First-principles data

PBEsol gives ZrSiC$_{2}$ in #186 a C$_{13}$ of 125.0 GPa, a C$_{33}$ of 253.7 GPa, a C$_{44}$ of 17.12 GPa and a Poisson's ratio from the Hill-averaged bulk and shear moduli of 0.379.
r2SCAN gives Sc3Au2Rh in P4/mmm a DOS within ~0.2 eV of E$_{F}$ of 0.664 states/eV per atom, a direction-averaged Drude plasma frequency of 5.614 eV, a Drude ħω_p (ab-plane component) of 6.004 eV, an unscreened plasma frequency along c of 4.740 eV, a mean ρ$_{0}$ × λ over crystal directions of 9.775 10⁻¹⁶ Ω m² and a (ρλ)_ab of 8.749 10⁻¹⁶ Ω m².
HSE06 gives AgYS$_{2}$ in #141 (remark: doubtful: it includes the strain energy of another functional's geometry) an E$_{form}$ of -1.51 eV atom⁻¹.
PBEsol+SOC gives RhCo$_{2}$Sn in #123 a DOS within ~0.2 eV of E$_{F}$ of 1.677 states/eV per atom, a max. atomic spin moment m$_{s}$ of 1.438 μ_B and a max. abs. orbital moment on a single atom of 0.101 μ_B.
PBEsol gives KLa$_{2}$RuO$_{6}$ in #12 (remark: not the ground state) an electron effective mass of 1.07 m_e.
PBEsol predicts that BaCaAuAs in #216 has a compression modulus of 48 GPa.
PET-OMAD-S (machine-learned potential) predicts that L12 Ni$_{3}$Sn in #221 (+0.8% [001] uniaxial strain) has a mean atomic volume of 12.5 Å^3/atom. When unstrained Ni3Sn (Pm-3m) is measured, the volume is 13.03 Å³/atom (diffraction).
HLE17 predicts that As$_{4}$Se$_{3}$Te$_{3}$ in #8 has an electron effective mass of 0.16 m_e.
HSE06 gives Sc2PbSb in R-3m (remark: without LO-TO splitting) a maximum zone-center phonon frequency (no LO-TO splitting) of 234 1/cm.
PBEsol predicts that MoPt2-type CrNi$_{2}$ in #71 has a mean atomic volume of 10.5 Å^3/atom.
HSE12s gives ZnNi$_{2}$Cu$_{3}$ in #191 (in the unit cell of MgNi$_{2}$Cu$_{3}$) a spin polarisation in the vicinity of the Fermi level of -2.25 % and a max. atomic spin moment m$_{s}$ of 0.977 μ_B.
AM05 predicts that LiTiPdAl in #216 has a mean atomic volume of 14.2 Å^3/atom.